Computed values

Calculations on ZrNbO₄ in P4̄m2 ((001) in-plane biaxial strain of +1.5%, no out-of-plane cell relaxation) with DFT (PBEsol) yield a strain-induced change in total energy of 8.714 meV per atom and a mean in-plane stress (negative in compression) of 8.966 GPa. Calculations on ordered Mg₀.₅Zn₀.₅O in P3m1 ((0001) in-plane biaxial strain of +2%) with PBE+D3 yield an average volume per atom of 12.3 A^3/atom. With GFN1-xTB (tight binding), we obtain for TiS₂ in P4₂/nmc (remark: doubtful) an average volume per atom of 17.1 A^3/atom. As measured, TiS2 (C2/m) has a volume of 39.12 Å³/atom (diffraction). Calculations on CaGa₂Se₄ in I4̄ with DFT (PBEsol) yield an average volume per atom of 25.5 A^3/atom. In the lab, CaGa2Se4 (Fddd) shows a volume of 25.00 Å³/atom (diffraction). Calculations on IrMoO₅ in Amm2 with DFT (r2SCAN) yield a D(E) averaged from about 0.2 eV below to about 0.2 eV above E_F of 0.244 states/eV per atom. Calculations on ScAlO₃ in R3c with MACE-MPA-0 (machine-learned potential) yield an elastic stiffness c44 of 101.5 GPa, a ν_VRH of 0.260, a longitudinal sound velocity v_l (polycrystalline) of 8.927 km s⁻¹, a transverse acoustic velocity v_T in polycrystalline form of 5.085 km s⁻¹ and a Debye temperature from elastic constants of 780.6 K. In the lab, ScAlO3 (Pnma) shows a longitudinal speed of sound of 9.25 km/s (polycrystal, bulk density 4.15 g/cm3). In the lab, ScAlO3 (perovskite, Pnma) shows a transverse speed of sound of 5.72 km/s (isotropic aggregate value). With hybrid DFT (HSE06), we obtain for In₂Al₅As₇ in I4̄m2 a theoretical minimum vertical band gap of 1.950 eV. Calculations on Li₂BiNbO₆ in R3 with PET-OMAD-S (machine-learned potential) yield a minimum optical phonon frequency ω_min at the Γ point (imaginary modes negative) of 143.3 cm-1. Calculations on Sn₂BiTaO₆ in Fm3̄m with DFT (r2SCAN) yield a CBM effective mass of 0.32 m_e. With rev-vdW-DF2, we obtain for Sn2Si4C5Ge in P3m1 (+2% biaxial strain in the (0001) plane) (remark: doubtful) a D(E) averaged from about 0.4 eV below to about 0.4 eV above E_F of 0.175 states/eV per atom. With PET-OMat-S (machine-learned potential), we obtain for RuCoNi₂Si₈ in P2/m ((001) in-plane biaxial strain of +2.4%) a strain-induced change in total energy of 10.89 meV per atom and a mean in-plane stress (negative in compression) of 5.295 GPa. Calculations on Ge₂SbAlS₅ in P3m1 (at p = 1 GPa) with HSEsol yield a theoretical minimum vertical band gap of 0.908 eV.